First-principles data

When Ge₄S₂SeTe [C2/m] is calculated with r²SCAN, the mean bond length between the Ge site and its 6 nearest neighbours is 2.802 Å.

We ran GGA-PBEsol on MgNb2O6 [P42/mnm] (-1% biaxial strain in the (001) plane) and found that its lattice parameter a is 4.676 Å, its c-axis lattice parameter is 9.211 Å, its ρ is 5.048 g/cm3, its ⟨dNN⟩ is 1.984 Å, its shortest Nb–neighbor distance in the first coordination shell is 1.973 Å and its largest Nb–ligand distance in the first coordination shell is 1.988 Å. When unstrained MgNb2O6 (columbite, Pbcn) is measured, the density is 5.04 g/cm³.

We ran GGA-PBEsol on Pb2RuTaO6 [P4/mmm] (+1% uniaxial strain along [001]) and found that its DOS within ~0.2 eV of EF is 0.304 states/eV per atom, its spin polarisation in the vicinity of the Fermi level is -38.22 %, its maximum site-projected spin moment is 0.708 μB, its strain energy is 1.160 meV atom⁻¹ and its uniaxial stress (+ tensile, − compressive) is 3.108 GPa.

When lithium bismuth niobium oxide (Li₂BiNbO₆) [R-3] is calculated with AM05, the calculated Eg^dir is 1.703 eV.

We ran GGA-PBEsol on barium strontium titanium oxide (BaSrTi₂O₆) [Cm] (+1.5% shear deformation between [100] and [010]) and found that its strain energy is 0.253 meV atom⁻¹ and its τ is 0.466 GPa.

We ran PET-OMAD-S (machine-learned potential) on Sn5C3Ge2 [R3m] and found that its formation energy is 0.64 eV per atom.

We ran PET-MAD-S 1.6 (machine-learned potential) on SOD-MgO and found that its Hill shear modulus is 33.92 GPa, its E_VRH is 91.37 GPa and its ΔE relative to the B1 phase is 206.6 meV atom⁻¹. In experiments on MgO (Fm-3m), the shear modulus is 130.8 GPa. In experiments on MgO (cubic, Fm-3m), the Young's modulus is 300 GPa (polycrystal, 293 K).

When niobium tungsten molybdenum sulfide (NbW₂MoS₈) [P3m1] (under 2 GPa) is calculated with GFN1-xTB (tight binding), the volume per atom is 16.5 A^3/atom.

When magnesium zinc oxide (Mg₂Zn₃O₅) [I-4m2] is calculated with MACE-MPA-0+D3(BJ) (machine-learned potential), the formation energy is -2.08 eV per atom.

When a sheet of MoWTe4 is calculated with LDA (remark: doubtful), the formation energy is -0.09 eV per atom.

We ran r²SCAN on Ti2N2ClBr [Pmm2] and found that its calculated band gap Eg is 0.96 eV.

We ran r²SCAN on barium silicide (Ba₂Si₃) [Imm2] (using the Ba₂Ge₃ cell parameters) and found that its DOS within ~0.2 eV of EF is 0.576 states/eV per atom.

When wurtzite MgS is calculated with GW (G0W0@PBE), the calculated band gap Eg is 5.11 eV.

We ran GGA-PBE on GaSbAs2 [R3m] (on the lattice of GaAlAs2) and found that its DOS within ~0.2 eV of EF is 0.470 states/eV per atom and its Fermi-surface average of vF is 8.267 10⁵ m/s.

We ran GGA-PBE on a nanosheet of zirconium tin sulfide (ZrSnS₄) (-0.5% in-plane biaxial strain) and found that its ionization energy is 6.56 eV.

We ran GGA-PBEsol on LaSi₂NbO₈ [I-4m2] (using the YSi₂NbO₈ cell parameters) and found that its hole effective mass (harmonic mean over directions) is 1.093 m_e.

We ran GGA-PBE on tantalum niobium carbide (Ta₃NbC₄) [Cmmm] (uniaxial [010] strain of -1%) and found that its DOS within ~0.2 eV of EF is 0.336 states/eV per atom, its strain energy is 2.452 meV atom⁻¹ and its uniaxial stress (+ tensile, − compressive) is -7.348 GPa.

When gallium aluminum nitride (Ga₃AlN₄) [Pmm2] is calculated with CHGNet 0.3.0 (machine-learned potential), the volume per atom is 11.4 A^3/atom.

We ran GGA-PBEsol on potassium copper antimonide (K₂CuSb) [Cmcm] ((001) plane strained biaxially by +2%, remaining dimensions unchanged) and found that its hole effective mass (harmonic mean over directions) is 1.271 m_e.

When molybdenum rhenium selenide (MoReSe₄) [P-6m2] is calculated with r2SCAN+rVV10, the DOS within ~0.2 eV of EF is 0.540 states/eV per atom.

When hexagonal Laves phase TiFe₂ (uniaxial [0001] strain of +1.2%) is calculated with GGA-PBEsol, the DOS within ~0.4 eV of EF is 1.189 states/eV per atom, the spin polarisation in the vicinity of the Fermi level is -7.32 % and the maximum site-projected spin moment is 1.592 μB. When TiFe2 (P63/mmc) is measured, the ordered moment is 1.4 μB (for Fe, the largest, on the 6h site, at 4 K).

We ran revPBE+D3(BJ) on GeSiO4 [P21] (+1.6% biaxial strain in the (001) plane) and found that its calculated band gap Eg is 4.26 eV.

We ran GGA-PBEsol on 4H-ZnS [P6₃mc] (initial space group P63mc, form 2) and found that its volume per atom is 19.2 A^3/atom. Measurements on it find a volume of 19.81 Å³/atom (4-layer polytype, diffraction).

We ran r²SCAN on Ga₃AlN₂P₂ [Cm] (-2.4% strain along [010], no Poisson relaxation) and found that its ⟨dNN⟩ is 2.046 Å, its shortest P–neighbor distance in the first coordination shell is 2.231 Å and its largest P–ligand distance in the first coordination shell is 2.330 Å.